DFT results

Calculations on the (10-10) facet of NiAs-type chromium antimonide in No. 194 (film 13.5 angstroms in thickness) with AM05 yield a total magnetic moment per atom of 1.35 μ_B/atom.

Calculations on a sheet of W2S3Te in Pmc21 (2 layers) with r²SCAN+rVV10 yield an effective mass of electrons of 0.45 mₑ.

With MACE-MPA-0 (machine-learned potential), we obtain for a V$_\text{Si}^{×}$ center (site 4 of 7) in GeSi$_{7}$ in No. 160 (supercell size: 32 atoms, chemical potential limit: Ge-rich) a defect formation enthalpy ΔH$_{f}$ of 2.62 eV.

With GGA-PBE, we obtain for YGaSc$_{2}$Al$_{2}$N$_{6}$ in No. 5 a mean atomic volume of 10.9 Å³/atom.

With PET-OMAD-S (machine-learned potential), we obtain for the (111) facet of B32 LiZn (film 10.5 angstroms in thickness) a surface energy γ of 0.75 J/m^2.

Calculations on Ga substituting for Si (site 6 of 7) in NbSi7C8 in P3m1 (14.3% Ga) with GGA-PBEsol yield a near-Fermi-level density of states (DOS, window half-width ≈ 0.4 eV) of 0.157 states/eV per atom.

Calculations on a Mg$_\text{Na}$ center in Na$_{2}$Ti$_{2}$Sb$_{2}$O in No. 139 (1/10 substitution) with GGA-PBEsol yield a near-Fermi-level density of states (DOS, window half-width ≈ 0.4 eV) of 0.497 states/eV per atom.

Calculations on a V$_\text{Te}^{×}$ center in W$_{2}$Se$_{3}$Te in No. 2 (supercell size: 24 atoms) with DFT-LDA yield a theoretical widest band gap in the vicinity of the Fermi level of 0.414 eV and a theoretical occupied-unoccupied gap of 0.414 eV.

With r²SCAN+D3(BJ)-ATM, we obtain for Sc3RuC4 in Immm (remark: doubtful: it includes the strain energy of another functional's geometry) a formation energy per atom of -0.67 eV/atom.

Calculations on WSSe in No. 44 with PBE+D3(BJ) yield a mean atomic volume of 18.7 Å³/atom.

With HSE, we obtain for the (110) facet of YScN$_{2}$ in No. 123 (film 7.1 angstroms in thickness) a theoretical direct band gap of 1.158 eV.

With rev-vdW-DF2, we obtain for a Li$_\text{i}^{×}$ center in YSc$_{5}$N$_{6}$ in No. 164 (36-atom supercell, referenced to the pure elements) (remark: doubtful: it includes the strain energy of another functional's geometry) a defect formation enthalpy ΔH$_{f}$ of 2.12 eV.

With GGA-PBE, we obtain for the (001) facet of rock-salt scandium nitride (film 11.3 angstroms in thickness) an ionization potential of 3.56 eV.

With SevenNet-l3i5 (machine-learned potential), we obtain for a V$_\text{Zr}^{×}$ center in ZrN (zirconium nitride) in No. 194 (supercell size: 36 atoms, chemical potential limit: N-rich) a defect formation enthalpy ΔH$_{f}$ of 0.30 eV.

Calculations on the (001) facet of C38-type manganese aluminum germanide (film 5.8 angstroms in thickness) with DFT-LDA yield a workfunction of 4.78 eV.

Calculations on an atomically thin sheet of 2H-tantalum disulfide (1-layer) with GGA-PBE yield a workfunction of 5.95 eV. Measurements on TaS2 (P63/mmc) find a work function of 5.6 eV.